Q: What does GGA-PBEsol give for ThOSe (P4/nmm, tetragonal)?
A: The length of lattice vector a is 4.000 Å and the c is 6.993 Å.
Experimentally, it has a = 4.018, c = 7.02 Å (single crystal, 100 K, single-crystal X-ray diffraction).

Task: estimate the optB86b-vdW result for Na₂ZnGe₂S₆ (Cc, monoclinic).
Answer: calculated direct gap E_g^dir 2.19 eV
In the lab, it shows a band gap of 3.25 eV.

Task: estimate the PBE+D3 result for CsB₃O₅ (P2₁2₁2₁, orthorhombic).
Answer: calculated energy band gap 5.54 eV
Measurements on CsB3O5 (P212121) find an optical gap of 7.42 eV (absorption edge).

Q: What does r²SCAN give for KDP-type NH₆AsO₄ (using r2SCAN+D4 cell and atomic positions)?
A: The electronic dielectric constant is 2.49.

Task: estimate the HSEsol result for braunite Mn₇SiO₁₂.
Answer: local spin moment on Mn 4.24 μ_B

Task: estimate the rev-vdW-DF2 result for Si2ON2 (Cmc21).
Answer: volume per atom 12.0 Å3/atom
As measured, it has a volume of 11.76 Å³/atom (diffraction).

Task: estimate the revPBE result for K₃Mo₁₀O₃₀ (potassium molybdenum oxide) (C2/m, monoclinic).
Answer: net magnetic moment μ 0.00 μB/atom

Task: estimate the LAK result for InF3 (R-3c).
Answer: length of lattice vector a 5.208 Å and c 14.746 Å
In the lab, it shows a = 5.419, c = 14.43 Å (VF3 type).

Task: estimate the PBE0 result for CsSc(SeO₃)₂ (Pnma, orthorhombic).
Answer: E_f -1.80 eV/atom

Task: estimate the QSGW with the vertex result for marcasite-type RuAs₂ (Pnnm, orthorhombic) (r²SCAN-relaxed geometry).
Answer: calculated direct gap E_g^dir 1.18 eV

Task: estimate the r²SCAN0 result for sanmartinite (ZnWO₄).
Answer: electronic dielectric constant 4.28

Task: estimate the B3LYP result for Bi₂O₂Se (I4/mmm, tetragonal) (r²SCAN-relaxed geometry).
Answer: calculated direct gap E_g^dir 2.53 eV